Calculated properties

At the DFT-HSE06 level, Y₄NiCu₃ (P4/mmm) shows a V/N of 21 Å^3/atom.
At the DFT-PBEsol level, CuZnGa (P6̄2m) shows a V/N of 14 Å^3/atom.
According to DFT-PBEsol, SiGe₇ (P4̄m2) (at p = 8 GPa) has a V/N of 21 Å^3/atom.
According to r²SCAN+rVV10, HfPt₂Si₂ (I4/mmm) has a V/N of 16 Å^3/atom.
According to DFT-PBEsol, LaNi₂P₂ (I4/mmm) (+2% isotropic strain within the (001) plane) has a V/N of 15 Å^3/atom. When unstrained LaNi2P2 (I4/mmm) is measured, the volume is 15.47 Å³/atom (diffraction).
According to MS1, ZrAg₂In (P4mm) has a V/N of 19 Å^3/atom.
At the SCAN+rVV10 level, RbKNaP (F-43m) shows a V/N of 28 Å^3/atom.
At the LAK level, WN (Pm-3m) shows a V/N of 12 Å^3/atom. When WN (P-6m2) is measured, the volume is 10.23 Å³/atom (diffraction).